First-principles data

HSE06 run on CaBi2O4 (Fdd2, No. 43), (010) facet, 8.9 Å thick finished: electron affinity = 2.20 eV
HISS run on Hf2Pt9Ga (P4/mmm, No. 123), neutral Hf monovacancy (V(Hf)), 24-atom simulation cell finished: density of states within about 0.4 eV of the Fermi level = 0.503 states/eV per atom
r2SCAN+SOC run on Ti3Nb2C4 (C2/m, No. 12) finished: density of states within about 0.2 eV of the Fermi level = 0.332 states/eV per atom
r2SCAN run on La9Co2NiBi3 (P-3m1) finished: volume = 30.6 Å³ per atom
SevenNet-l3i5 (machine-learned potential) run on NaF3 (R-3m, No. 166) finished: energy of formation = -1.41 eV per atom
PET-OMat-S+D3(BJ) (machine-learned potential) run on Cs2InBr2Cl3 (Fmm2, No. 42) finished: energy of formation = -1.78 eV per atom
HSEsol run on Be6Hg2MgZn3Te12 (Cm, No. 8) (remark: doubtful: it includes the strain energy of another functional's geometry) finished: energy of mixing from Be3HgZn2Te6 and Be3HgMg2Te6 in the P3m1 structure = 2.399 meV/atom
HSE06 run on Sc5Ga2Si (Fmmm, No. 69), Mg dopant on a Sc site (Mg(Sc)) (11-fold site), 1 of 20 replaced finished: substitution energy = 0.69 eV
r2SCAN+SOC run on SrRhAs (P213, No. 198) finished: calculated band gap = 0.00 eV
r2SCAN+D3(BJ) run on Mg3CdS4 (P-43m, No. 215), Te dopant on a S site (Te(S)), 1 of 16 replaced finished: substitution energy = 1.48 eV
PBEsol run on Nb2VC2, (001) film, thickness t ≈ 11 Å (ordered-cell indices), W substitution at the outermost V sites finished: density of states within about 0.2 eV of the Fermi level = 0.666 states/eV per atom
PET-OMat-S (machine-learned potential) run on KNa2NiO2 (I4/mmm, No. 139) finished: volume = 17.0 Å³ per atom
PBEsol run on MgLaCuZn (F-43m, No. 216), (110) facet, 7.3 Å thick finished: calculated band gap = 0.00 eV
HSE06 run on In2Sn7 (P-31m, No. 162), (10-10) facet, 4.9 Å thick (remark: doubtful: the cells may differ in a second way, such as a distortion that only some of them made, so their differences needn't come from the stated change) finished: density of states within about 0.2 eV of the Fermi level = 0.518 states/eV per atom
HSE06 run on Zr10Ga6C (P-31m), neutral B interstitial, 34-atom cell, from the pure elements (remark: doubtful: it includes the strain energy of another functional's geometry) finished: defect formation energy = -1.13 eV
LDA run on Pd2Si (Fm-3m), (111) surface, 13.1 Å film finished: work function = 4.81 eV [experiment: Pd2Si (P-62m): work function 5.1 eV]
PBEsol run on TbAl2Si2 (P-3m1, No. 164) finished: lattice constant a = 4.155 Å, lattice constant c = 6.553 Å, density = 4.559 g/cm³, mean distance to the nearest neighbour = 2.577 Å, shortest distance between two atoms = 2.490 Å [experiment: a = 4.184, c = 6.596 Å (diffraction)]
r2SCAN run on SrMgHfPt2 (I-4m2, No. 119), (100) facet, 8.7 Å thick finished: mean distance to the nearest neighbour = 2.731 Å, distance between the film's outermost nuclei = 6.713 Å, shortest distance between two atoms = 2.546 Å
BEEF-vdW run on SrZn2F6 (P-31m, No. 162) finished: calculated band gap = 4.78 eV
r2SCAN+rVV10 run on Zr2CoGe2 (C2/m, No. 12) finished: energy of formation = -0.78 eV per atom
rVV10 run on KC2N5H4O6 (P1) (remark: without LO-TO splitting) finished: top optical phonon = 3541 cm⁻¹
PBEsol run on Sc4SnBiN2 (P-6m2, No. 187), C dopant on a N site (C(N)), 1 of 8 replaced finished: substitution energy = 2.26 eV
r2SCAN run on Ga5AlP4Sb2 (Cm) (remark: doubtful: the gap is so narrow that the bands may be inverted) finished: mean electron mass = 0.09 electron masses
v2-sregTM run on Sn2Ge5 (P-1, No. 2), neutral Sn monovacancy (V(Sn)) (next to 2 Ge and 2 Sn), 28-atom simulation cell finished: density of states within about 0.4 eV of the Fermi level = 0.246 states/eV per atom
r2SCAN+D3(BJ) run on Cu2STe (P4mm) finished: energy of formation = -0.14 eV per atom
HSE06 run on Cs2HfCl4Br2 (C2/m, No. 12), (100) facet, 6.4 Å thick finished: surface energy = 0.09 J/m²
MS-PBEl run on Hf3PtS4Te4 (P2/m, No. 10), sheet, 1-layer finished: work function = 4.80 eV
r2SCAN run on RuFe2Ga (F-43m, No. 216), neutral Ru-on-Fe antisite (Ru(Fe)) (next to 4 Fe and 4 Ru), 32-atom simulation cell, with respect to the elemental phases finished: defect formation energy = 0.86 eV
LDA run on Sc3Te4 (Pbam, No. 55), I dopant on a Te site (I(Te)) (4-fold site), 1 of 16 replaced finished: density of states within about 0.4 eV of the Fermi level = 0.507 states/eV per atom
HSE06 run on hcp Al (P63/mmc), (10-11) surface, 19.6 Å film finished: work function = 4.07 eV [experiment: Al (Fm-3m): work function 4.24 eV (298 K, contact potential difference)]
HSE06 run on PbSbO2I (P21/m, No. 11), (010) facet, 10.6 Å thick finished: calculated band gap = 3.17 eV [experiment: bulk PbSbO2I (alloy, I4/mmm): band gap 2.48 eV (UV/Vis diffuse reflectance)]
r2SCAN run on NbRu3 (P63/mmc, No. 194) finished: density of states within about 0.2 eV of the Fermi level = 1.277 states/eV per atom